DFT results

DD-r2SCANH run on CsNa2BN2 (I4/mmm) finished: theoretical bandgap = 4.7 eV
HSE06 run on Al4CO4 (aluminum tetraoxycarbide) (I-4) finished: density ρ = 2.904 g/cc, average nearest-neighbour interatomic distance = 1.815 angstrom, length of lattice vector a = 6.854 angstrom, c-axis length = 4.478 angstrom, avg. NN distance at the Al site (4 neighbors) = 1.843 angstrom
PBEsol run on Hf2TiC3 (I4/mmm) (remark: without LO-TO splitting) finished: highest phonon wavenumber at q = 0 (without LO–TO splitting) = 703 1/cm
HSE06 run on C15 TiCr2, uniaxially strained by -0.5% along [111] finished: volume = 13 A^3/atom [experiment: unstrained TiCr2 (P63/mmc): volume 14.05 Å³/atom (diffraction)]
r²SCAN run on Ca2InSbO6 (C2/m), (100) plane strained biaxially by +0.8% finished: low-frequency dielectric constant = 35
r2SCAN0 run on GeSi2 (Imma), uniaxially strained by -1% along [010] finished: theoretical direct band gap = 2.357 eV
LAK run on BaTeSe2 (P4mm), (001) plane strained biaxially by +1% (remark: doubtful: the k-points may have missed a band edge, or a crossing of bands) finished: N(E) within ~0.2 eV of EF = 0.030 states/eV per atom
LDA run on PdAuAgIn2 (P3m1) finished: volume = 19 A^3/atom
PBEsol+DMFT run on YRu2P2 (I4/mmm) finished: largest screened d-shell local moment in the paramagnetic phase = 0.073 μ_B, max. d-shell μ_inst = 1.440 μ_B, mass enhancement m*/m = 1.072
r²SCAN run on Ta3VMo2 (P4/mmm) finished: ρ(300 K) = 14 uOhm cm
PBEsol run on Hf3InN4 (Pm-3m) finished: incompressibility = 238 GPa
PBEsol+SOC run on TiIrCo4 (F-43m) finished: net spin moment = 1.0 μ_B/atom
PBEsol run on YRhPO (P4/nmm) finished: wavenumber of the lowest-lying optical phonon at the Brillouin zone centre (negative if imaginary) = 63.37 1/cm, phonon-limited basal-plane resistivity at 300 K = 34.73 uOhm cm, ρc (phonon-limited, 300 K) = 1580 uOhm cm, e-ph coupling constant = 0.550, average distance an electron travels between collisions at 300 K = 4.607 nm
PBEsol+DMFT run on TiZrS4 (Cm) finished: largest screened d-shell local moment in the paramagnetic phase = 0.047 μ_B, max. d-shell μ_inst = 1.416 μ_B
PBEsol run on Ta8MnMo (P-1), under 10 GPa (remark: without LO-TO splitting) finished: highest phonon wavenumber at q = 0 (without LO–TO splitting) = 249 1/cm
HSE06 run on CdZn5S3Te3 (P3m1) finished: theoretical bandgap = 0.6 eV
PBEsol run on Co5Al4Ge (P4/mmm), uniaxially strained by +1% along [001] (remark: without LO-TO splitting) finished: highest phonon wavenumber at q = 0 (without LO–TO splitting) = 402 1/cm
r2SCAN0+SOC run on NaIBr6 (R-3) finished: theoretical direct band gap = 3.173 eV
r2SCAN+SOC run on Zn5S2SeTe2 (I-4m2) finished: theoretical bandgap = 1.3 eV
PBEsol run on Ti4Ta4SiGe3 (Amm2), (100) plane strained biaxially by -2.4% finished: volume = 16 A^3/atom
HLE17 run on Sc2In2AlN5 (R-3m) finished: theoretical bandgap = 1.8 eV
PBEsol run on HfCuGeSi (P4/nmm) finished: wavenumber of the lowest-lying optical phonon at the Brillouin zone centre (negative if imaginary) = 101.1 1/cm, phonon-limited basal-plane resistivity at 300 K = 16.42 uOhm cm, ρc (phonon-limited, 300 K) = 27.89 uOhm cm, e-ph coupling constant = 0.415, average distance an electron travels between collisions at 300 K = 7.831 nm
r²SCAN run on V2Ag2C (R-3m) finished: c-axis resistivity scaling figure of merit (ρ0λ) = 15.54 10⁻¹⁶ Ω m²
SevenNet-0 (machine-learned potential) run on RbK2ReO4 (I-4), at 5 GPa finished: volume = 18 A^3/atom